Calculated properties

We ran DFT (r2SCAN) on gamma-MgH2 (Pbcn) and found that its clamped-ion permittivity ε$_∞$ computed with the r2SCAN functional is 3.71.
When La$_2$InTe (lanthanum indium telluride) (Cmcm, No. 63) is calculated with fully quasi-harmonic phonons in HSE06 (with r2SCAN's k-mesh correction), the directionally averaged coefficient of linear thermal expansion at 300 K from HSE06 within the full quasiharmonic approximation is 12.4 ppm/°C.
When the (100) surface of AgZnGaS3 (P21) is calculated with r2SCAN+rVV10, the surface energy per unit area is 0.52 J m-2.
We ran DFT (r2SCAN) on Zr$_4$Rh$_2$N (zirconium rhodium nitride) (Fd$\bar{3}$m, No. 227) and found that its formation enthalpy is -1.11 eV per atom.
We ran DFT (r2SCAN) on InZnAsTe (I2$_1$2$_1$2$_1$, No. 24) and found that its computed bandgap is 0.74 eV.
When ZnSb2O4 (P42/mbc) is calculated with DFT (r2SCAN) (remark: without LO-TO splitting), the top zone-centre optical mode is 740 1/cm. As measured, it has a highest zone-centre phonon of 676 cm⁻¹ (micro-Raman).
We ran DFT (r2SCAN) on intermetallic Pd$_2$AgBi (331) (Fm$\bar{3}$m, No. 225) and found that its work function Φ is 4.38 eV.
We ran DFT (r2SCAN) on the (210) surface of Fe8Co (I4/mmm) and found that its work function Φ is 4.24 eV.
We ran HSE06+D3 on NaSnP (sodium tin phosphide) (P6$_3$mc, No. 186) and found that its computed smallest direct band-gap energy E$_g$,dir is 2.08 eV, its computed electronic band gap E$_g$ with SOC included is 1.03 eV, its density is 4.02 g/cc and its decomposition energy (negative if stable) is -25 meV per atom. When it is measured, the band gap is 0.95 eV (powder, diffuse reflectance).
We ran r2SCAN+rVV10 on a (10$\bar{1}$0)-oriented surface of Ba$_3$IrN$_3$ (barium iridium nitride) (P6$_3$/m, No. 176) and found that its surface energy per unit area is 0.68 J m-2.
When Zr$_5$Si$_2$Bi (I4/mcm, No. 140) is calculated with G₀W₀@r2SCAN, the G0W0 electron lifetime at 2 eV is 6.6 fs, the electron IMFP at 2 eV (G0W0) is 2.4 nm, the electron IMFP at 5 eV (G0W0) is 0.4 nm, the τ$_h$ at 2 eV (G₀W₀) is 5.6 fs and the G0W0 hole inelastic mean free path at 2 eV is 1.0 nm.
When the (310) surface of Y2Co3Al9 (Cmcm) (no spin) is calculated with DFT (r2SCAN), the surface energy per unit area is 1.70 J m-2.